Calculated properties

CsGeBr2I (Amm2, No. 38) was studied in r2SCAN, where its hole mass (harmonic mean over directions) equals 0.127 m_e. Within SCAN, ScKF4 (I-4m2, No. 119) is found to have a hole mass (harmonic mean over directions) of 3.804 m_e. IrZrHfP (Pm, No. 6) was studied in PBE, where its energy of formation equals -1.08 eV per atom. An ultrathin sheet of W2Se3S (uniaxially strained by +3% along a shortest lattice vector) was studied in PET-OMat-S (machine-learned potential), where its energy relative to the unstrained cell equals 8.926 meV/atom and its uniaxial stress, positive in tension equals 2.966 N/m. VPO5 (C2/c, No. 15) was studied in PET-OMat-S (machine-learned potential) (remark: doubtful: it relaxed to a cell whose proportions differ from the given one's by over 8%), where its volume equals 12.1 Å³ per atom. As measured, VPO5 (Pnma) has a volume of 11.87 Å³/atom (diffraction). ScLi (P4/nmm, No. 129) (ordered P4/nmm structure with 17% unlike-atom pairs) was studied in r2SCAN+D3(BJ), where its theoretical band gap equals 0.00 eV. Zn2SrGe2 (I4/mmm, No. 139) was studied in SevenNet-0 (machine-learned potential), where its energy of formation equals -0.39 eV per atom. WSe3 (P4/ncc, No. 130) was studied in PW91 (remark: doubtful: it includes the strain energy of another functional's geometry), where its energy of formation equals -0.13 eV per atom. Within SCAN, a sheet of W4Te3S5 (-1.5% biaxial strain in its plane) (remark: doubtful) is found to have a work function of 5.09 eV. Mg2Au3 (P-3m1, No. 164) was studied in PBE (remark: doubtful: it includes the strain energy of another functional's geometry), where its energy of formation equals -0.39 eV per atom. VMo2WTe8 (Pmm2, No. 25) was studied in PBE (remark: doubtful), where its density of states within about 0.4 eV of the Fermi level equals 0.319 states/eV per atom. hexagonal HfB2 was studied in PW91, where its density of states within about 0.2 eV of the Fermi level equals 0.096 states/eV per atom. A sheet of MnI2 was studied in PBE, where its mean in-plane Young's modulus of the sheet equals 26.75 N/m and its largest spin moment on one atom equals 4.277 μB. Within rVV10, TiS2 (P6_3/mmc, No. 194) (-0.5% uniaxial deformation along [0001]) (remark: without LO-TO splitting) is found to have a top optical phonon of 371 cm⁻¹. Within SCAN, AuNi2Sb (Fm-3m, No. 225) is found to have a density of states within about 0.2 eV of the Fermi level of 0.583 states/eV per atom and a mean Fermi velocity of 5.725 10⁵ m/s. Within PET-MAD-S 1.6+D3(BJ) (machine-learned potential), WSSe (Pm) (-3.6% biaxial strain in the (001) plane) is found to have a volume of 18.3 Å³ per atom. Within r2SCAN+rVV10, MoTiS2Te2 (P-6m2, No. 187) (under biaxial strain of +1.5% in the (0001) plane, other dimensions fixed) is found to have a density of states within about 0.2 eV of the Fermi level of 0.580 states/eV per atom, a spin polarisation near the Fermi level of 46.11 % and a largest spin moment on one atom of 0.226 μB. Within LDA, GeSi7 (R3m, No. 160) (under biaxial strain of -1.5% in the (0001) plane) is found to have a volume of 19.6 Å³ per atom. Within PBEsol, AlScN2 (P4/mmm, No. 123) (remark: without LO-TO splitting) is found to have a top optical phonon of 633 cm⁻¹. Within GFN1-xTB (tight binding), GeC3 (Pmm2, No. 25) (remark: doubtful: it relaxed to a cell whose proportions differ from the given one's by over 8%) is found to have a volume of 13.0 Å³ per atom. Ga3Au (Pm-3n, No. 223) (at 5 gigapascals) was studied in r2SCAN, where its volume equals 16.6 Å³ per atom. Within PBE, Hf3GeO8 (P2/m, No. 10) (at 3 gigapascals) is found to have a hole mass (harmonic mean over directions) of 1.913 m_e. Within HSE06@PBE, HgCdS2 (R3m, No. 160) (under biaxial strain of +2.4% in the (0001) plane) is found to have a theoretical smallest direct gap of 0.748 eV. Co2CaSi4O12 (C2, No. 5) was studied in LDA, where its density of states within about 0.4 eV of the Fermi level equals 0.341 states/eV per atom, its spin polarisation near the Fermi level equals -57.16 % and its largest spin moment on one atom equals 2.860 μB.